DFT results

rock-salt GaN in Fm-3m, Ru substituting for Ga, 1 in 16 by HSE06 => calculated gap between filled and empty levels 0.734 eV, net spin moment of the cell 1 μB, largest spin moment on one atom 0.818 μB
Nb4RhPt3 in P4/mmm, (110) surface, 9.9 Å film by r2SCAN+SOC => density of states within about 0.2 eV of the Fermi level 0.835 states/eV per atom
CaAuAl (100) in P4/nmm, tetragonal, t_film = 10.7 Å by HSE06 (remark: doubtful: it includes the strain energy of another functional's geometry) => surface energy 1.0 J/m2
monoclinic RhBi2 by MACE-MPA-0 (machine-learned potential) => volume 25 Å³/atom; vs measured: volume = 24.14 Å³/atom (diffraction)
SnHgS2 (110) in P-1, triclinic, t_film = 9.2 Å by r2SCAN+SOC => work function 4.9 eV
SnGe3 (110) in Pmm2, orthorhombic, 10.6 Å thick hydrogen-passivated film by LDA => electron affinity 3.5 eV
Si3Ge5O16 in P1 by rigid-ion Morse (force field) => energy of mixing from SiO2 and GeO2 in the C2/c structure 9.953 meV/atom
MgMoO4 in C2/c, monoclinic by HISS => calculated band gap 5.4 eV; vs measured: MgMoO4 (C2/m): optical gap = 4.97 eV (the energy at which the edge's Urbach tails converge, from 100 to 500 K, by optical absorption, on a single crystal)
Ca2Pd2In3, (110) slab, film thickness ~8 Å, plane indexed on the ordered lattice, Sr replacing the outermost Ca atoms by GGA-PBEsol => work function 2.8 eV
YSc2Al2N5 in C2/m, monoclinic by SevenNet-0 (machine-learned potential) => formation energy -1.5 eV/atom
Ba3Nb2TiO9 in P-3m1, trigonal by GGA-PBEsol => density of states within about 0.4 eV of the Fermi level 0.235 states/eV per atom
CrPt4 in C2/m, monoclinic, neutral chromium vacancy (V(Cr)), 30-atom simulation cell by PBEsol+DMFT => largest lasting moment of a d shell in the paramagnet 3.264 μB, largest instantaneous moment of a d shell 3.574 μB
ZrNb2Pt in Ama2, orthorhombic by PET-OMAD-S (machine-learned potential) => shear modulus (Hill average) 71.77 GPa, Young's modulus (Hill average) 189.1 GPa, highest zone-centre vibration of the computed cell 260.3 cm⁻¹, energy of mixing from Nb3Pt and Zr3Pt in the Pm-3n structure 8.096 meV/atom, Poisson's ratio (Hill average) 0.318, longitudinal speed of sound in a polycrystal 4.920 km/s
Mg5Ag4Cu in P4/mmm, (110) surface, 9.1 Å film by r²SCAN => work function 4.0 eV
Cs2InCl5 in I4mm, tetragonal, cadmium substituting for indium (Cd(In)), substitution level 1/4 by r²SCAN => net spin moment of the cell 1 μB, largest spin moment on one atom 0.165 μB
Ti3Ni4As4 in I-42m, tetragonal, neutral nickel-on-titanium antisite (Ni(Ti)) (site 2 of 2), 33-atom simulation cell by GGA-PBEsol => calculated gap between filled and empty levels 0.000 eV
FrRbMnF5 in Pmmm, orthorhombic by r2SCAN+rVV10 => calculated widest gap near the Fermi level 1.707 eV, calculated gap between filled and empty levels 1.707 eV
YGa4 (100) in Imma, orthorhombic, t_film = 4.4 Å by r2SCAN+SOC => calculated band gap 0.0 eV
RbKMgH4 in I4mm, (100) surface, 8.1 Å film by HSE06 => calculated band gap 3.3 eV
Ti3VC2Sb2 in P3m1, trigonal by TM (remark: doubtful: it includes the strain energy of another functional's geometry) => formation energy -0.7 eV/atom
Sr2Cu4Ga3Sn in P-4m2, tetragonal, palladium substituting for copper (Pd(Cu)) (site 3 of 3), dopant: Pd, 25% by HSE06 => density of states within about 0.4 eV of the Fermi level 0.372 states/eV per atom
Cs5AgO2Te in P4/mmm, tetragonal by rMS-RPBEl => mean electron effective mass 0.58 m_e
MoCoNi2 (100) in I4/mmm, tetragonal, t_film = 5.2 Å by PET-OMat-S (machine-learned potential) => surface energy 2.8 J/m2
V6Au in R-3 by GGA-PBEsol (remark: without LO-TO splitting) => highest zone-center phonon frequency 310 cm-1